antifluorite K₂Te; BEEF-vdW; cell parameter a: 8.306 Å [expt.: a = 8.168 Å (antifluorite)]
B1 LaP; vdW-DF2; cell parameter a: 6.193 Å [expt.: a = 6.01 Å (rock-salt)]
cyclohexasulfur (S); vdW-DF3-opt2; cell parameter a: 10.572 Å; c: 4.137 Å [expt.: a = 10.818, c = 4.28 Å (rhombohedral, S6 rings, 298 K, X-ray diffraction)]
Ca1 O6 V2 [C2/m]; BEEF-vdW; cell parameter a: 10.496 Å; b: 3.675 Å; c: 7.266 Å; β angle: 102.53 deg [expt.: a = 10.049, b = 3.671, c = 7.033 Å (powder XRD, on the paper's own axes)]
LiMnPO4 [Pnma]; PBE0; cell parameter a: 10.458 Å; b: 6.099 Å; c: 4.733 Å [expt.: a = 10.46, b = 6.1, c = 4.744 Å (diffraction, on the paper's own axes)]
Magnéli phase V₅O₉; HSEsol; cell parameter a: 5.452 Å; b: 6.872 Å; c: 8.336 Å; unit cell angle ∠(b, c): 70.77 deg; β angle: 74.75 deg; interaxial angle gamma: 72.05 deg [expt.: a = 5.467, b = 7.007 Å (X-ray diffraction, on the paper's own axes)]
hexagonal TaSi₂; OFR2; cell parameter a: 4.768 Å; c: 6.553 Å [expt.: a = 4.783, c = 6.565 Å (hexagonal)]
Ir3Ge7-type Mo₃Sb₇; rVV10; cell parameter a: 9.776 Å [expt.: a = 9.551 Å (cubic Ir3Ge7-type, powder X-ray diffraction)]
AlB2-type MnB₂ [P6/mmm]; r2SCAN; cell parameter a: 3.008 Å; c: 3.027 Å [expt.: a = 3.007, c = 3.037 Å (AlB2 type)]
hexagonal Sc3In [P63/mmc]; PBE+D3; cell parameter a: 6.322 Å; c: 5.142 Å [expt.: a = 6.42, c = 5.18 Å (X-ray diffraction)]
MnP-type PdGe [Pnma]; vdW-DF2; cell parameter a: 6.108 Å; b: 3.740 Å; c: 6.595 Å [expt.: a = 5.8, b = 3.5 Å (powder, X-ray diffraction, on the paper's own axes)]
Fe1 Ge3 K2 Se8 [P2₁]; r2SCAN; cell parameter a: 7.475 Å; b: 12.629 Å; c: 17.711 Å; β angle: 97.24 deg